Within DFT-r2SCAN, Ba₅C₂CuO₂ in C2/m, #12 is found to have an average volume per atom of 26.6 Å³ per atom.

Mn₂O₆Ti in Pnc2, #30 was studied in r2SCAN+U (remark: not an altermagnet), where its current spin polarization along the optimal direction equals 0.00 %, its largest altermagnetic band splitting equals 0.00 eV and its average altermagnetic spin splitting equals 0.000 eV.

Within DFT-r2SCAN, LaN₃Sc₂ in P-3, #147 is found to have a theoretical VBM–CBM gap of 0.00 eV.

Within r2SCAN+rVV10, Co₃Ge₃Mo₂Sc in Imm2, #44 is found to have a shear modulus G of 100 GPa and a Young's modulus of 255 GPa.

GaO₄Zr in P2₁/c, #14 was studied in DFT-r2SCAN, where its crystal density equals 5.16 g/cm^3, its decomposition energy (negative if stable) equals 165 meV/atom and its cohesive energy equals 5.89 eV/atom.

Pt3Zn5Sn2 in P63mc was studied in DFT-r2SCAN, where its crystal density equals 11.12 g/cm^3, its decomposition energy (negative if stable) equals 102 meV/atom, its cohesive energy equals 3.47 eV/atom and its DOS at the Fermi level equals 0.25 per eV per atom.

Within DFT-r2SCAN, N₂ThTi₆ in P2₁2₁2, #18 is found to have a crystal density of 6.45 g/cm^3, a decomposition energy (negative if stable) of 26 meV/atom, a cohesive energy of 5.79 eV/atom and a DOS at the Fermi level of 0.60 per eV per atom.

Sc2Fe9Ga4Si2 in R-3m was studied in DFT-r2SCAN, where its magnetic moment equals 0.43 μ_B/atom.

Within DFT-r2SCAN, the (110) surface of Zr4Ru in I4/m is found to have a workfunction of 3.59 eV.

Within DFT-r2SCAN, Mo₈N₁₂Ni₃ in R-3, #148 (remark: the magnetic order is undecided) is found to have a magnetic moment of 0.08 μ_B/atom.

Within r2SCAN+rVV10, SbSe₄Si in R-3m, #166 is found to have a magnetic moment of 0.00 μ_B/atom.

S₅V₂Zr in P-1, #2 was studied in r2SCAN+rVV10 (remark: the magnetic order is undecided), where its maximum local magnetic moment equals 1.90 μ_B, its μ0M equals 0.30 T, its magnitude of the spin polarisation P at the Fermi energy equals 100 % and its energy advantage of parallel spin alignment over the best alternative arrangement equals 3 meV per magnetic atom.

Within isotropic Eliashberg theory in r2SCAN, MgPd₂ in Pnma, #62 is found to have an isotropic Eliashberg Tc (r2SCAN) of 0.0 K.

NbOs₈Ta in C2, #5 was studied in DFT-r2SCAN, where its shear modulus G equals 202 GPa and its Young's modulus equals 512 GPa.

Within DFT-r2SCAN, MnSi₂Ta₃V₆ in P3m1, #156 is found to have an average volume per atom of 14.3 Å³ per atom.

Within r2SCAN+rVV10, MnS2 in Fd-3m is found to have a bulk modulus B of 54 GPa. Experimentally, MnS2 (pyrite, Pa-3) has a bulk modulus of 65.9 GPa (powder, 300 K, synchrotron XRD in diamond anvil cell).

AsMoO₄ in P2₁/c, #14 (gap: HSE06, wavelength: 490, thickness: 500) was studied in an independent-particle absorption spectrum (r2SCAN+U, shifted to HSE06's gap), where its theoretical blueshift of the optical absorption onset from the electronic band gap equals 0.30 eV, its refractive index at 490 nm equals 2.43 and its birefringence at 490 nm equals 0.263.

Al₃InN₄ in I-42m, #121 was studied in DFT-r2SCAN, where its theoretical lowest direct bandgap equals 3.02 eV.

B₂CoNb₂ in P4/mbm, #127 was studied in DFT-r2SCAN, where its crystal density equals 7.81 g/cm^3, its decomposition energy (negative if stable) equals 18 meV/atom, its cohesive energy equals 6.66 eV/atom and its DOS at the Fermi level equals 0.31 per eV per atom.

CsF₂₀In₃NO₂Sc₃ in P-1, #2 (start: HSE06) was studied in G0W0 from HSE06, where its smallest direct quasiparticle gap from G0W0 on top of HSE06 equals 9.27 eV and its G0W0 offset of the lowest direct gap above the band gap (HSE06 starting point) equals 0.04 eV.

Ir₅Sc₂Ta₃ in Cmcm, #63 was studied in DFT-r2SCAN, where its crystal density equals 15.72 g/cm^3, its decomposition energy (negative if stable) equals 92 meV/atom, its cohesive energy equals 7.50 eV/atom and its DOS at the Fermi level equals 0.53 per eV per atom.

Within r2SCAN+rVV10, NiSe₅Y₂Zn in R3m, #160 is found to have an E_f of -1.39 eV/atom.

LiN₂OYZr in Imm2, #44 was studied in DFT-HSE06, where its theoretical VBM–CBM gap equals 2.81 eV.

AgCuS₂Sb₂Te₂ in Cmc2₁, #36 was studied in vdW-DF3-opt2, where its average volume per atom equals 25.2 Å³ per atom.

Within DFT-r2SCAN, the (111) NiSc surface in Pm-3m, #221 (NM calculation) is found to have a workfunction of 3.31 eV.

Within DFT-r2SCAN, CuAu-ordered copper gallium selenide is found to have a bulk modulus B of 70 GPa. As measured, CuGaSe2 (chalcopyrite, I-42d) has a bulk modulus of 71 GPa.

Within r2SCAN+rVV10, C₂O₆Sb₂ in P-1, #2 (NM calculation) is found to have a crystal density of 4.03 g/cm^3 and a cohesive energy of 5.08 eV/atom.

Co₄Ni₄RhS₈ in F-43m, #216 was studied in DFT-r2SCAN, where its maximum local magnetic moment equals 1.20 μ_B, its μ0M equals 0.00 T, its magnitude of the spin polarisation P at the Fermi energy equals 0.00 % and its energy advantage of parallel spin alignment over the best alternative arrangement equals -24 meV per magnetic atom.

B₆CeFeMn in C2/m, #12 was studied in DFT-r2SCAN, where its average volume per atom equals 9.2 Å³ per atom.

NiPtSc in Pnma, #62 was studied in DFT-r2SCAN, where its magnetic moment equals 0.12 μ_B/atom.

Within r2SCAN+rVV10, Nb₂Ni₃P₄ in P2₁/m, #11 is found to have a crystal density of 6.54 g/cm^3, a decomposition energy (negative if stable) of 35 meV/atom, a cohesive energy of 5.49 eV/atom and a DOS at the Fermi level of 0.53 per eV per atom.

Within r2SCAN+rVV10, HoMnPS in Cmc2₁, #36 is found to have an average volume per atom of 21.3 Å³ per atom.